First-principles data

Task: estimate the r2SCAN result for a (110)-oriented C₅Hf₄Nb surface (I4/mmm, no. 139) (film thickness 9.1 Å).
Answer: density of states within about 0.2 eV of the Fermi level 0.186 states/eV per atom

Task: estimate the LDA result for a (110)-oriented AuCu₂Sn₃ surface (C2/m, no. 12) (film thickness 8.2 Å).
Answer: density of states within about 0.2 eV of the Fermi level 0.462 states/eV per atom

Q: What does r2SCAN give for a (101̄0)-oriented AuNiSn₂ surface (P3̄m1, no. 164) (film thickness 10.9 Å)?
A: The density of states within about 0.2 eV of the Fermi level is 0.573 states/eV per atom.

Q: What does PBE+D3(BJ) give for a sheet of NbNBr (P3m1) (3 layers)?
A: The density of states within about 0.2 eV of the Fermi level is 1.153 states/eV per atom.

Task: estimate the PBEsol result for the (100) surface of SrAgNiAs2 (I-4m2) (8.5 Å film).
Answer: density of states within about 0.2 eV of the Fermi level 0.510 states/eV per atom

Task: estimate the r2SCAN+D3(BJ)-ATM+SOC result for an isolated sheet of S₂Se₂SnTa (Pm, no. 6) (number of layers: 2).
Answer: density of states within about 0.2 eV of the Fermi level 0.391 states/eV per atom

Task: estimate the PBEsol result for a (110)-oriented GaInPt surface (F4̄3m, no. 216) (film thickness 6.5 Å).
Answer: density of states within about 0.2 eV of the Fermi level 0.612 states/eV per atom

Q: What does PBEsol give for the (101) surface of Mo2Co (I4/mcm) (3.7 Å film)?
A: The density of states within about 0.2 eV of the Fermi level is 1.580 states/eV per atom.

Q: What does PBE give for a (010)-oriented NiPdSi₂ surface (Pmn2₁, no. 31) (film thickness 5.4 Å)?
A: The density of states within about 0.2 eV of the Fermi level is 0.650 states/eV per atom.

Q: What does PBEsol give for CGa₂O (R3m, no. 160)?
A: The density of states within about 0.2 eV of the Fermi level is 0.126 states/eV per atom, the shear modulus (Hill average) is 59.01 GPa, the Young's modulus (Hill average) is 155.7 GPa, the elastic constant C11 is 255.2 GPa, the elastic constant C12 is 136.4 GPa and the elastic constant C13 is 70.50 GPa.

Q: What does PBE give for a (100)-oriented GeNiPtSi surface (Pmn2₁, no. 31) (film thickness 8.7 Å)?
A: The density of states within about 0.2 eV of the Fermi level is 0.456 states/eV per atom.

Task: estimate the WC result for the (112̄0) surface plane of Lu (lutetium) (P6₃/mmc, no. 194) (film thickness 5.2 Å).
Answer: density of states within about 0.2 eV of the Fermi level 1.812 states/eV per atom

Q: What does PBE give for a (001) film of Cu (about 7 Å thick, with Ru for the outermost Cu)?
A: The density of states within about 0.2 eV of the Fermi level is 1.118 states/eV per atom.

Task: estimate the PBE result for the (11-20) surface of RhCo (P-6m2) (4.0 Å film).
Answer: density of states within about 0.2 eV of the Fermi level 1.331 states/eV per atom, spin polarisation near the Fermi level -26.38 % and largest spin moment on one atom 2.087 μB

Q: What does PBE give for a (110)-oriented NaCl-type tin arsenide surface (film thickness 10.1 Å) (remark: doubtful)?
A: The density of states within about 0.2 eV of the Fermi level is 0.668 states/eV per atom.

Q: What does PBE give for the (001) surface of Ni3Al4 (C2/m) (9.1 Å film)?
A: The density of states within about 0.2 eV of the Fermi level is 0.569 states/eV per atom.

Q: What does PBE give for a slab model of the (111) surface of Al₃Co (ca. 11 Å thick, outermost aluminum exchanged for indium) (remark: doubtful)?
A: The density of states within about 0.2 eV of the Fermi level is 0.474 states/eV per atom.

Task: estimate the PBEsol result for rock salt vanadium carbide.
Answer: density of states within about 0.2 eV of the Fermi level 0.567 states/eV per atom and mean Fermi velocity 4.647 10⁵ m/s

Task: estimate the PBE result for a (010)-oriented CrN₃TiZr surface (Imm2, no. 44) (film thickness 6.6 Å).
Answer: density of states within about 0.2 eV of the Fermi level 0.367 states/eV per atom, spin polarisation near the Fermi level 10.80 % and largest spin moment on one atom 2.454 μB

Task: estimate the PBE result for a (112̄0)-oriented C₃GeSn₄ surface (R3m, no. 160) (film thickness 9.4 Å) (remark: doubtful).
Answer: density of states within about 0.2 eV of the Fermi level 0.176 states/eV per atom

Task: estimate the PBEsol result for a (001)-oriented CrB-type calcium monosilicide surface (film thickness 3.9 Å).
Answer: density of states within about 0.2 eV of the Fermi level 1.222 states/eV per atom

Q: What does PBE+D3(BJ) give for S₄SnTi (P2/m, no. 10)?
A: The density of states within about 0.2 eV of the Fermi level is 0.161 states/eV per atom.

Task: estimate the r2SCAN result for Mn₃Sn (P6₃/mmc, no. 194).
Answer: density of states within about 0.2 eV of the Fermi level 0.752 states/eV per atom, spin polarisation near the Fermi level -37.00 % and largest spin moment on one atom 3.113 μB
When it is measured, the ordered moment is 2.54 μB (single crystal, for Mn, single-crystal neutron diffraction at 300 K).

Task: estimate the PBEsol result for TaN (tantalum nitride) (P6₃/mmc, no. 194).
Answer: density of states within about 0.2 eV of the Fermi level 0.170 states/eV per atom and mean Fermi velocity 4.371 10⁵ m/s

Q: What does PBEsol give for a (001)-oriented B20 RhSn surface (film thickness 7.6 Å)?
A: The density of states within about 0.2 eV of the Fermi level is 0.593 states/eV per atom.

Q: What does r2SCAN give for the (112̄0) surface plane of NbC (niobium monocarbide) (P6₃/mmc, no. 194) (film thickness 4.7 Å)?
A: The density of states within about 0.2 eV of the Fermi level is 0.412 states/eV per atom.

Q: What does AM05 give for the (0001) surface of MnZn3 (P63/mmc) (8.7 Å film) (remark: doubtful)?
A: The density of states within about 0.2 eV of the Fermi level is 0.450 states/eV per atom and the spin polarisation near the Fermi level is -5.55 %.

Q: What does r2SCAN+rVV10 give for 1T-vanadium ditelluride?
A: The density of states within about 0.2 eV of the Fermi level is 0.640 states/eV per atom, the mean Fermi velocity is 2.658 10⁵ m/s, the spin polarisation near the Fermi level is 72.35 % and the largest spin moment on one atom is 1.513 μB.

Q: What does PBEsol give for the (010) surface of Ir3Rh (C2/m) (6.8 Å film)?
A: The density of states within about 0.2 eV of the Fermi level is 1.577 states/eV per atom.

Task: estimate the PBE result for a (101̄0)-oriented HfScSi surface (P6₃/mmc, no. 194) (film thickness 4.0 Å).
Answer: density of states within about 0.2 eV of the Fermi level 1.500 states/eV per atom

Task: estimate the r2SCAN result for a (100)-oriented AuCuSn₈ surface (C222, no. 21) (film thickness 6.4 Å) (remark: doubtful).
Answer: density of states within about 0.2 eV of the Fermi level 0.362 states/eV per atom

Task: estimate the PBE result for a (112̄0)-oriented C₂NbZr surface (R3̄m, no. 166) (film thickness 8.1 Å).
Answer: density of states within about 0.2 eV of the Fermi level 0.299 states/eV per atom